First-principles data

tetraindium tritelluride (In4Te3) (space group Pnnm, #58) was studied in r²SCAN+rVV10, corrected for spin-orbit coupling, where its theoretical band gap Eg equals 0.3 eV. In experiments on it, the band gap is 0.46 eV.
rhombohedral elemental sulfur (space group R-3, #148) was studied in HSE06+D3, where its theoretical band gap Eg equals 3.0 eV. As measured, S (orthorhombic, Fddd) has a band gap of 2.6 eV.
Within B3LYP, β-disilver telluride (space group P2_1/c, #14) is found to have a theoretical band gap Eg of 0.4 eV. In the lab, it shows a band gap of 0.05 eV.
Within DFT-PBE, orthorhombic iron disilicide is found to have a theoretical band gap Eg of 0.7 eV. In experiments on it, the band gap is 0.85 eV (β, direct).
tricesium arsenide (Cs3As) (space group P6_3cm, #185) (geometry optimized at the r²SCAN+rVV10 level) was studied in CAM-B3LYP, where its theoretical band gap Eg equals 2.9 eV.
Within evGW0, CsSc(SeO3)2 (space group Pnma, #62) (geometry: r2SCAN) is found to have a theoretical band gap Eg of 7.6 eV. Experimentally, it has an optical gap of 5.2 eV (298 K, UV-vis diffuse reflectance).
Within revTPSS, aluminium oxide hydroxide (AlO(OH)) (space group Pmn2_1, #31) is found to have a theoretical band gap Eg of 5.8 eV.
A-type Pr2O3 (space group P-3m1) (on the r2SCAN structure) was studied in B3LYP (remark: 4f levels left out), where its theoretical band gap Eg equals 5.6 eV. In the lab, it shows an optical gap of 3.9 eV (at an unstated temperature, on a single crystal).
NbBr5 (space group P-1) (on the r2SCAN+rVV10 structure) was studied in QSGW with the vertex, where its theoretical band gap Eg equals 3.3 eV. Measurements on NbBr5 (phase not stated) find a band gap of 2.0 eV.
Within G0W0@r²SCAN, cubic strontium difluoride (space group Fm-3m, #225) (geometry: r2SCAN) is found to have a theoretical band gap Eg of 11.0 eV.
Within hybrid DFT (HSE06), scheelite-type barium tungsten oxide (space group I4_1/a, #88) (geometry: r2SCAN) is found to have a theoretical band gap Eg of 6.3 eV.
orthorhombic terbium manganite was studied in PBE0 (remark: 4f levels left out), where its theoretical band gap Eg equals 3.7 eV. Measurements on TbMnO3 (Pnma) find a smallest direct gap of 1.7 eV (single crystal, 295 K, ellipsometry).
Within AM05, monoclinic lanthanum dititanate is found to have a theoretical band gap Eg of 2.9 eV. Experimentally, La2Ti2O7 (P21) has a band gap of 3.8 eV (monoclinic perovskite).
KInS2 (space group C2/c, #15) (geometry optimized at the r²SCAN+rVV10 level) was studied in HSE06 with spin-orbit coupling, where its theoretical band gap Eg equals 3.2 eV.
Within r²SCANh, BiVO2(SeO3)2 (space group P21/c) (on the r2SCAN structure) is found to have a theoretical band gap Eg of 3.2 eV.
Within hybrid DFT (HSE06), tetragonal spinel lithium zinc niobate is found to have a theoretical band gap Eg of 4.6 eV.